DFT results

r²SCAN run on Y2In2AlN5 (R-3m), +1.5% shear strain between [0001] and [11-20] finished: calculated direct gap Eg,dir = 2.045 eV
ωB97X run on YSeO (Cmce) finished: calculated direct gap Eg,dir = 6.938 eV
evGW0@PBEsol run on monoclinic HfSn₂S₅Se (No. 8), -4.5% strain along the [001] axis, no transverse cell relaxation finished: calculated direct gap Eg,dir = 1.761 eV
HSE run on Sc2AlN3 (I4/mmm), at 4.5 GPa finished: calculated direct gap Eg,dir = 1.419 eV
HSE run on Ca3Ga2O6 (I4/mmm), at 9 GPa finished: calculated direct gap Eg,dir = 4.513 eV
r²SCAN run on orthorhombic In₂Al₂As₃Bi (No. 25) (remark: doubtful: the gap is so narrow that the bands may be crossed or inverted) finished: calculated direct gap Eg,dir = 0.119 eV
HSE run on Au2HPS4 (P1) finished: calculated direct gap Eg,dir = 2.752 eV
HSE run on monoclinic Ba₂HgO₂Cl₂ (No. 12) finished: calculated direct gap Eg,dir = 5.544 eV
PBE0 run on tetragonal YNbO4 (I41/a) finished: calculated direct gap Eg,dir = 6.410 eV [measured: YNbO4 (C2/c): optical gap = 4.3 eV (luminescence excitation spectrum)]
GGA-PBEsol run on monoclinic PbCO₂Cl (No. 12), biaxially strained by -1% in the (010) plane finished: calculated direct gap Eg,dir = 2.917 eV
HSE run on rhombohedral Al₅P₄Sb (No. 160), lattice parameters set to Al₅As₄Sb values finished: calculated direct gap Eg,dir = 1.260 eV
vdW-DF-cx run on chalcopyrite CuBSe2 (I-42d), -4.5% biaxial strain in the (100) plane finished: calculated direct gap Eg,dir = 1.452 eV
PBEsol+D3(BJ) run on BaAg2SiSe4 (I-42m), +1.5% biaxial strain in the (001) plane (remark: doubtful: the gap is so narrow that the bands may be crossed or inverted) finished: calculated direct gap Eg,dir = 1.055 eV
M06-SX run on cubic InB₃N₄ (No. 215), under 6 GPa finished: calculated direct gap Eg,dir = 5.062 eV
PBEsol0 run on BaLuCuSe3 (Cmcm) finished: calculated direct gap Eg,dir = 2.668 eV
GGA-PBEsol run on Rb2TaNbO6 (Imm2), on the lattice of K2TaNbO6 finished: calculated direct gap Eg,dir = 1.945 eV
HSE run on monoclinic Mg₂ZnCdTe₄ (No. 6), biaxially strained by +2.4% in the (001) plane finished: calculated direct gap Eg,dir = 2.134 eV
r²SCAN run on monoclinic Mg₂Cd₄TeSSe₄ (No. 12), biaxially strained by -1.5% in the (001) plane (remark: doubtful: the gap is so narrow that the bands may be crossed or inverted) finished: calculated direct gap Eg,dir = 0.208 eV
evGW@r2SCAN run on orthorhombic HgBe₃S₂Se₂ (No. 25) finished: calculated direct gap Eg,dir = 3.041 eV
SCAN run on Pb5SSe4 (R3m), on the lattice of Hg5SSe4 finished: calculated direct gap Eg,dir = 0.476 eV
r2SCAN+rVV10 run on monoclinic HfZrTiS₆ (No. 8), uniaxially strained by -2.4% along [010] finished: calculated direct gap Eg,dir = 0.617 eV
TASK run on trigonal ScAlN₂ (No. 156), under 7.5 GPa finished: calculated direct gap Eg,dir = 4.283 eV
DD-RSH-CAM run on triclinic Cu₂HgBrCl₂I (No. 1), biaxially strained by -0.8% in the (001) plane finished: calculated direct gap Eg,dir = 2.876 eV
HISS run on tetragonal AuAlSnS₄ (No. 82) finished: calculated direct gap Eg,dir = 2.763 eV, hole eff. mass (directional harmonic avg.) = 1.754 m_0
LDA run on orthorhombic Be₄MgSe₄Te (No. 44) finished: calculated direct gap Eg,dir = 1.602 eV
r²SCAN run on trigonal MgZn₃O₄ (No. 156), uniaxially strained by +1.5% along [0001] finished: calculated direct gap Eg,dir = 1.638 eV [measured: MgZn3O4 (alloy, P63mc): band gap = 3.83 eV (film, optical absorption)]
r2SCAN+D3(BJ) run on rhombohedral Sc₄GaN₅ (No. 166) finished: calculated direct gap Eg,dir = 1.719 eV
r²SCAN run on rhombohedral HgAlAsSe (No. 160) finished: calculated direct gap Eg,dir = 0.671 eV
DD-r2SCANH run on orthorhombic Ca₄NAsTe (No. 63) finished: calculated direct gap Eg,dir = 2.160 eV
QSGW run on rhombohedral LiSc₂TaO₆ (No. 146), +2.25% (0001) biaxial strain, out-of-plane dimension fixed finished: calculated direct gap Eg,dir = 7.577 eV
HSE run on monoclinic Li₂In₂S₃Se (No. 5) finished: calculated direct gap Eg,dir = 3.050 eV
evGW@r2SCAN run on trigonal B₃P₂Sb (No. 156) finished: calculated direct gap Eg,dir = 1.944 eV